DFT results

According to DFT (PBE), Hf₂V₃Si (space group P6₃/mmc) has a net spin moment of 0.00 μ_B/atom.
At the DFT (PBE) level, ScLaBiFeO₆ (space group R3) (remark: not the ground state) shows a net spin moment of 0.50 μ_B/atom.
At the DFT (PBE) level, SmLa (space group R3̄m) (+1.5% [11̄00] uniaxial strain) shows a net spin moment of 3.31 μ_B/atom.
According to PBEsol+U, perovskite rubidium manganese fluoride (space group Pm3̄m) (biaxially strained by +2.4% in the (001) plane) has a net spin moment of 0.00 μ_B/atom.
At the DFT (PBEsol) level, MnFeCo2Ni4 (space group Pmm2) (+3.6% uniaxial strain along [001], other dimensions held) shows a net spin moment of 1.42 μ_B/atom.
At the DFT-LDA level, MnSnCl₆ (space group R3) shows a net spin moment of 0.62 μ_B/atom.
According to DFT (PBE), HfTi₂VO₈ (space group Pmmm) (under uniaxial strain of +2% in the [001] direction, other dimensions fixed) has a net spin moment of 0.08 μ_B/atom.
At the r2SCAN meta-GGA level, Co4Pb2O9F2 (space group C2/m) shows a net spin moment of 0.59 μ_B/atom.
According to LDA (VWN), Pt₃Fe (space group Cmmm) has a net spin moment of 0.98 μ_B/atom. Experimentally, Fe0.25Pt0.75 (alloy, Fm-3m) has a saturation moment per atom of 0.94 μB (4.2 K, magnetization).
At the LAK level, Fe2InP (space group P21) shows a net spin moment of 1.01 μ_B/atom.
At the PBE+D3(BJ) level, MoVS₄ (space group P6̄m2) (-1% [11̄00] uniaxial strain) shows a net spin moment of 0.12 μ_B/atom.
According to DFT (PBE), YFeCu (space group Imma) has a net spin moment of 0.43 μ_B/atom.
At the rev-vdW-DF2 level, MnHfO₂Br₂ (space group Pmm2) (+1.2% [010] uniaxial strain) shows a net spin moment of 0.00 μ_B/atom.
At the DFT-LDA level, ordered CrSe₀.₅Te₀.₅ (space group P4mm) shows a net spin moment of 0.15 μ_B/atom.
At the vdW-DF-cx level, BaMnSb₂ (space group I4/mmm) (remark: not the ground state) shows a net spin moment of 1.05 μ_B/atom.
At the DFT (PBEsol) level, Fe3O4 (space group Fd-3m) (-0.8% biaxial strain in the (110) plane) (remark: not the ground state) shows a net spin moment of 0.86 μ_B/atom. Measurements on unstrained Fe3O4 (inverse spinel, Fd-3m) find a saturation moment per atom of 0.57 μB.